rhombohedral BaHf(BO3)2 (No. 167)
functional: r²SCAN
static k value: 11.8

tetragonal MgPd2Cd2 (No. 139)
functional: r²SCAN
ρ: 8.87 g cm⁻³
energy above the lowest-energy combination of other phases: 21 meV/atom
cohesion energy: 2.88 eV atom⁻¹
D(EF): 0.36 per eV per atom

β-Hg(IO3)2
functional: r2SCAN+rVV10
energy above the lowest-energy combination of other phases: 31 meV/atom

rhombohedral CsInH4 (No. 160)
functional: r²SCAN
net spin moment: 0.00 μ_B/atom

K2PtP2 (Cmcm)
functional: r2SCAN+rVV10
calculated Eg: 0.00 eV

HfNF (R-3m)
functional: r2SCAN+rVV10
formation energy: -2.76 eV atom⁻¹

trigonal CsCuMgTe2 (No. 156)
functional: r2SCAN+rVV10
atomic volume: 32.4 Å³/atom

tetragonal SiSb (No. 129), wavelength: 633, thickness: 10
functional: PBEsol
lowest plasma energy Ep over electric-field directions: 8.70 eV
reflectance at 633 nm: 74 %
plasmonic quality factor −ε1/ε2 at 633 nm: 0.62
perceptual lightness L*: 89
a* (CIE 1976 L*a*b*): 2
CIELAB yellow-blue coordinate b*: -6

trigonal Li4Si (No. 164)
functional: r²SCAN
calculated Eg: 0.00 eV

orthorhombic NaLuGeO4 (No. 62)
functional: r²SCAN
electronic contribution to the dielectric constant: 3.13
wavenumber of the lowest optical phonon at the Γ point: 62 cm^-1
maximum zone-center phonon frequency with LO-TO splitting: 861 cm^-1

tetragonal BaCaSnS4 (No. 82)
functional: vdW-DF-cx
atomic volume: 27.8 Å³/atom

rhombohedral CaMg(TeO3)2 (No. 148)
functional: r²SCAN
ρ: 4.78 g cm⁻³
energy above the lowest-energy combination of other phases: 279 meV/atom
cohesion energy: 4.28 eV atom⁻¹

Cu7Ga11S20 (P222)
functional: HSE06+D3
atomic volume: 19.1 Å³/atom

SnICl (P63mc)
functional: r2SCAN+rVV10
formation energy: -0.82 eV atom⁻¹

hexagonal CaRh6Si3B (No. 187), temperature: 300
functional: PET-OMAD, anharmonic (SCPH), static frequency at 300 K, on a structure that the potential relaxed and DFT didn't
static ω(Γ) of the lowest optical branch at room temperature (SCPH, MLIP): 111 cm^-1

orthorhombic YIrP (No. 62)
functional: r²SCAN
atomic volume: 17.0 Å³/atom

φ-AgIn2 (I4/mcm)
functional: r²SCAN
electrical resistivity due to phonon scattering at room temperature along the least resistive direction: 12.69 μΩ-cm

cubic Sr2OsH6 (No. 225)
functional: HSE06
calculated minimum direct band gap: 3.75 eV

LiSi (I41/a)
functional: PBEsol, at 300 K with vibrations
finite-temperature volume V at room temperature (DFT-PBEsol, vibrations included): 15.63 Å³/atom
expt.: volume 15.70 Å³/atom (293 K, diffraction)

LaNiAsO (P4/nmm)
functional: r²SCAN
ρ: 6.87 g cm⁻³
energy above the lowest-energy combination of other phases: -70 meV/atom
cohesion energy: 5.62 eV atom⁻¹
D(EF): 0.37 per eV per atom

tetragonal Pt2TeI2 (No. 119), temperature: 300, doping: 19
functional: r²SCAN
transport effective mass at an electron density of 10¹⁹ cm⁻³ and 300 K: 0.42 m_e
Fermi surface complexity factor at an electron concentration of 10¹⁹ cm⁻³ and 300 K: 2.1
doping-optimised n-type power factor along the most favourable axis at room temperature for a 10 fs scattering time: 8.1 μW/(cm K²)
transport effective mass at a hole density of 10¹⁹ cm⁻³ and 300 K: 1.28 m_e
p-type complexity factor Nv*K* at room temperature and p = 10¹⁹ cm⁻³: 5.0
(S²σ)_max for hole doping along the highest-PF axis (CRTA, τ = 10 fs, T = 300 K): 28.5 μW/(cm K²)

Sr2ZnN2 (I4/mmm), temperature: 300, bands: hse06, carriers: holes, doping: 19
functional: r2SCAN's bands fitted to HSE06's (with spin-orbit coupling)
band gap used in the calculation (HSE06 with spin-orbit coupling): 1.65 eV

monoclinic TlIBrF (No. 11)
functional: r²SCAN
electronic contribution to the dielectric constant: 4.45

hexagonal Ti2Ga (No. 194)
functional: r²SCAN
net spin moment: 0.25 μ_B/atom